Calculated properties

Ti5Si3 (P63/mcm), In substituting for Ti (15-fold site), 1 in 20 by r2SCAN meta-GGA => cell parameter a 7.458 angstrom, lattice parameter c 5.139 angstrom, average bond length at the dopant site (15 nearest neighbors) 3.062 angstrom, lattice volume change on a per-atom basis 0.912 %
FeTaTe3 (P21/m), two-dimensional (2D) nanosheet, 1 monolayer by HSE06+D3(BJ) => net spin moment 0.49 μB per atom
Cu2STe2Zr (C2/m) by HSE06 hybrid DFT => volume per atom 23.8 Å³ per atom
ordered In0.5Ga0.5As0.5P0.5 (P1) by r2SCANh => volume per atom 25.3 Å³ per atom
Rb4BeP2 (R-3m) by r2SCAN+SOC => harmonic mean of the directional hole effective masses 1.979 mₑ
InAl5P4Sb2 (P3m1), Sn substituting for Al (site 1 of 5), 1 in 15 by MS1 (remark: doubtful: it includes the strain energy of another functional's geometry) => ΔE_sub 2.01 eV
ordered In0.2Ga0.8N (Cm), neutral Vac_Ga (site 3 of 4), 30-atom simulation cell by HSE06 hybrid DFT => calculated E_LUMO − E_HOMO 0.543 eV, total spin magnetic moment of the cell 3 μB, largest local spin magnetic moment μ_spin 0.634 μB
Cu2O4S2Sb2Y (I4/mmm), neutral Sb_Cu, vs. pure elements, 44 atoms/cell by PET-OMat-S (machine-learned potential) (remark: doubtful: it includes the strain energy of another functional's geometry) => formation energy 1.29 eV
Zr6PtPd (I4/mmm), (100) surface, 9.3 Å film by r2SCAN meta-GGA => near-Fermi-level density of states (DOS, window half-width ≈ 0.2 eV) 0.904 states/eV per atom
PtSiS, (100) film, about 9 Å thick, with Se for the outermost S by N12-SX => ionisation energy 5.03 eV
CdIn2GeAs4 (I-42m), (100) surface, 9.0 Å film by GGA-PBEsol => ionisation energy 4.79 eV
CaSc2Zn9 (C2/m), (100) surface plane, 8.5 Å thin film by HSE06 hybrid DFT => WF 3.86 eV
Ni5In2Sn (Cmmm) by HSE06 hybrid DFT => volume per atom 14.0 Å³ per atom
BaLaTe2 (R-3m), (11-20) surface plane, 4.6 Å thin film by rMS-RPBEl (remark: doubtful: it includes the strain energy of another functional's geometry) => surface energy γ 0.46 J/m^2
IrNiSr (Imma), Fe_Ir, 1 of 12 replaced by r2SCAN meta-GGA => near-Fermi-level density of states (DOS, window half-width ≈ 0.4 eV) 0.695 states/eV per atom, spin polarisation near the Fermi level -23.78 %, total spin magnetic moment of the cell 6.532 μB, largest local spin magnetic moment μ_spin 3.029 μB
pyrite-type O2Sn, Mn_Sn, 1 of 16 replaced by B3LYP => calculated largest spacing between adjacent energy levels near the Fermi level 2.811 eV, calculated E_LUMO − E_HOMO 2.811 eV, total spin magnetic moment of the cell 3 μB, largest local spin magnetic moment μ_spin 2.853 μB; vs lab value: undoped O2Sn (tetragonal, P42/mnm): band gap = 3.6 eV
Ca2IrSr (Cmcm), (001) surface plane, 13.8 Å thin film by r2SCAN+SOC (remark: doubtful: it includes the strain energy of another functional's geometry) => surface energy γ 0.49 J/m^2
Ca2F8Rh (C2/m), (001) surface plane, 8.5 Å thin film by HSE06 hybrid DFT => calculated bandgap energy 2.26 eV
AgGaP2Se6 (P-31c), Cd substituting for Ga, 1 in 4 by CAM-B3LYP => total spin magnetic moment of the cell 1 μB, largest local spin magnetic moment μ_spin 0.124 μB
CaIr3Ti2 (P4/mmm), (110) surface plane, 8.6 Å thin film by HSE06 hybrid DFT => WF 4.05 eV
Br4Cl2MnTl2 (I4/mmm) by r2SCAN+rVV10 => largest local spin magnetic moment μ_spin 3.097 μB
BaGe2Sn2 (I4/mmm) by r2SCAN meta-GGA => cell parameter a 5.005 angstrom, lattice parameter c 11.43 angstrom
Cs2NbClI5 (I4mm), F substituting for Cl, 1 in 4 by GGA-PBEsol => ΔE_sub -1.88 eV
CuNi2Sb, (110) thin film, thickness ≈ 10 Å, Au substituted for the outermost Cu by GGA-PBEsol => near-Fermi-level density of states (DOS, window half-width ≈ 0.2 eV) 0.610 states/eV per atom
B2BaRh2 (I4/mmm), neutral Vac_Rh, vs. pure elements, 25 atoms/cell by SevenNet-l3i5 (machine-learned potential) => formation energy 2.61 eV
akimotoite (MgO3Si) by HISS => calculated largest spacing between adjacent energy levels near the Fermi level 9.677 eV, calculated E_LUMO − E_HOMO 9.677 eV; vs lab value: MgO3Si (enstatite, Pbca): band gap = 8.8 eV (300 K, normal-incidence specular reflectance)
CaCdV2O7 (C2) by DFT-LDA (remark: doubtful) => harmonic mean of the directional hole effective masses 3.155 mₑ
CdCu2S4Si (I-42m) by HSE06 hybrid DFT => calculated lowest direct bandgap 2.300 eV, harmonic mean of the directional hole effective masses 0.598 mₑ; vs lab value: CdCu2S4Si (Pmn21): optical gap = 2.52 eV (at an unstated temperature, by diffuse reflectance spectroscopy)
CsI6MnRb (F-43m) by r2SCAN meta-GGA => incompressibility 12 GPa
Cu2ZrS3 (C2/m), (001) surface, 12.8 Å film by r2SCAN meta-GGA => surface energy γ 0.45 J/m^2
CuLa2Mg4Pt (Amm2), (010) surface plane, 8.7 Å thin film by HSE06 hybrid DFT => calculated bandgap energy 0.00 eV
Ti (P6/mmm), Co substituting for Ti (11-fold site), 1 in 36 by r2SCAN+rVV10 => near-Fermi-level density of states (DOS, window half-width ≈ 0.4 eV) 1.055 states/eV per atom